DFT results

A neutral In vacancy in Sc3InN4 [Pmmm] (32-atom cell) was studied in DFT-PBEsol (remark: doubtful: the moment doesn't fit the electron count, so bands are partly filled on this k-mesh), where its total magnetization of the cell equals 2.097 Bohr magnetons and its maximum spin magnetic moment on a single atom equals 0.161 Bohr magnetons.

A neutral interstitial oxygen atom (O_i) in moncheite (PtTe2) (27-atom cell) was studied in PBE+D3(BJ), where its near-Fermi-level density of states (DOS, window half-width ≈ 0.4 eV) equals 0.354 states/eV per atom.

Within DFT-r2SCAN, a substitutional zinc impurity at the cobalt site (Zn_Co) (next to 6 Co, 1 Ge and 6 Si) in ordered CoGe0.25Si0.75 [R3] (1 in 16) (remark: doubtful: the moment doesn't fit the electron count, so bands are partly filled on this k-mesh) is found to have a total magnetization of the cell of 0.844 Bohr magnetons and a maximum spin magnetic moment on a single atom of 0.102 Bohr magnetons.

Cl substituting for Se (site 3 of 4) in TiSnSe4 [P3m1] (1 in 16) was studied in PBE+D3(BJ) (remark: doubtful: the moment doesn't fit the electron count, so bands are partly filled on this k-mesh), where its total magnetization of the cell equals 0.897 Bohr magnetons and its maximum spin magnetic moment on a single atom equals 0.244 Bohr magnetons.

Within MACE-MPA-0 (machine-learned potential), Bi-I is found to have a volume per atom of 37.0 Å^3/atom. Measurements on it find a volume of 35.38 Å³/atom (diffraction).

A substitutional sulfur impurity at the antimony site (S_Sb) (next to 3 Ga and 1 In) in CuPt-ordered In0.5Ga0.5Sb (1 in 14) was studied in DFT (LDA), where its substitution energy equals 0.06 eV.

The (110) surface of stishovite (SiO2) [P42/mnm] (11.8 Å film) was studied in WC, where its valence band maximum below the vacuum level equals 7.97 eV. Experimentally, SiO2 (amorphous) has an ionisation energy of 9.4 eV.

Within DFT (LDA), the ordered Sn0.5Si0.5O2 (110) surface [C222_1] (10.2 Å film) is found to have an electron affinity χ of 6.15 eV.

A (010)-cut slab of Ga2Se3 (about 12 Å thick, with Te for the outermost Se) was studied in DFT-PBE, where its electron affinity χ equals 4.05 eV.

MgGaAlSe4 [I-4] was studied in DFT-PBEsol, where its a-axis lattice constant equals 5.716 Å and its length of lattice vector c equals 10.72 Å.

Within MACE-MPA-0 (machine-learned potential), a substitutional phosphorus impurity at the sulfur site (P_S) (next to 5 Pb and 1 Sn) in Pb5SnS3Se3 [P1] (1 in 6) is found to have a substitution energy of 1.48 eV.

GeP [C2/m] was studied in PBE+D3(BJ), where its a-axis lattice constant equals 14.41 Å, its unit-cell parameter b equals 3.689 Å, its length of lattice vector c equals 8.976 Å, its crystallographic density D_x equals 4.361 g/cm3, its mean nearest-neighbour (NN) spacing equals 2.367 Å and its conventional unit-cell parameter β equals 97.29 °. In the lab, GeP (C2/m) shows a = 15.195, b = 3.634, c = 9.194 Å (single crystal, single-crystal X-ray diffraction, on the paper's own axes). In the lab, GeP (tetragonal high-pressure phase (distorted NaCl), quenched, I4mm) shows a density of 4.9 g/cm³ (X-ray density).

Within DFT (LDA), the LiSi2N3 (110) surface [Cmc2_1] (13.7 Å film) is found to have a surface energy per unit area of 1.99 J m⁻².

Within PBE+D3(BJ), a substitutional indium impurity at the tin site (In_Sn) (site 1 of 2) in ordered Sn0.5Ge0.25Si0.25O2 [Cmm2] (1 in 8) is found to have a calculated largest energy gap near the Fermi level of 1.076 eV and a calculated electronic gap between occupied and empty levels of 0.000 eV.

Within DFT-PBEsol, the hexagonal close-packed Ru (10-10) surface (9.3 Å film) is found to have a surface energy per unit area of 3.45 J m⁻².

Within DFT-HSE06, the (11-20) surface of 2H-CuGaO2 [P63/mmc] (7.6 Å film) is found to have a valence band maximum below the vacuum level of 5.70 eV.

Within DFT-PBE, the (001) surface of BaNi2As2 [C2/m] (7.9 Å film) is found to have a mean nearest-neighbour (NN) spacing of 2.513 Å, an extent of the slab's atomic coordinates along the surface normal of 6.749 Å and a shortest interatomic contact of 2.310 Å.

Within DFT-PBE, the (001) surface of Al2Cu [C2/m] (4.5 Å film) is found to have a surface energy per unit area of 0.78 J m⁻².

hcp Fe [P6_3/mmc] was studied in DFT-PBEsol, where its volume per atom equals 9.8 Å^3/atom. When Fe (Im-3m) is measured, the volume is 11.76 Å³/atom (298 K, diffraction).

InGa2Se2S [Cm] was studied in PBE+D3(BJ), where its enthalpy of formation equals -0.57 eV per atom.

Within DFT-PBE, the GeSi3C3Sn (11-20) surface [P3m1] (5.0 Å film) is found to have a work function Φ of 4.45 eV.

β-Ge3N4 was studied in HSE06@PBE, where its calculated direct gap E_g,dir equals 3.640 eV.

CuSnO2 [P4mm] was studied in DFT-PBEsol (remark: doubtful), where its near-Fermi-level density of states (DOS, window half-width ≈ 0.2 eV) equals 0.448 states/eV per atom.

the BiSbSe3 (100) surface [Pnma] (17.4 Å film) was studied in WC, where its calculated E_gap equals 0.97 eV.

Within DFT-r2SCAN, the HfPtSi2 (010) surface [Pmn2_1] (17.1 Å film) (remark: doubtful: it includes the strain energy of another functional's geometry) is found to have a surface energy per unit area of 1.87 J m⁻².

Within DFT-PBEsol, the ScCu3In2O6 (010) surface [C2/m] (4.9 Å film) is found to have a calculated E_gap of 0.77 eV.

the Cs2PdI6 (100) surface [I4/mmm] (9.2 Å film) was studied in DFT-PBE, where its calculated E_gap equals 0.91 eV.

Within WC, NiCr2Te4 [C2/m] is found to have a total magnetic moment per atom of 0.79 Bohr magnetons per atom.

the AlN (001) surface [Fm-3m] (16.2 Å film) was studied in DFT (LDA) (remark: doubtful: it includes the strain energy of another functional's geometry), where its surface energy per unit area equals 1.74 J m⁻².

ordered MgZnSi0.5Ge0.5O4 [Imm2] was studied in DFT-PBE, where its crystallographic density D_x equals 4.735 g/cm3, its mean nearest-neighbour (NN) spacing equals 1.837 Å, its a-axis lattice constant equals 5.833 Å, its unit-cell parameter b equals 5.913 Å, its length of lattice vector c equals 8.298 Å and its mean bond length at the Si site for 4-fold coordination equals 1.687 Å.

Within DFT-PBEsol, the (110) surface of Au [Im-3m] (6.9 Å film) is found to have a mean nearest-neighbour (NN) spacing of 2.803 Å, an extent of the slab's atomic coordinates along the surface normal of 4.573 Å and a shortest interatomic contact of 2.803 Å.

3R-WS2 was studied in MACE-MPA-0 (machine-learned potential) (remark: doubtful: it includes the strain energy of another functional's geometry), where its enthalpy of formation equals -0.80 eV per atom. In experiments on WS2 (P63/mmc), the formation enthalpy is -259.41 kJ/mol (298 K).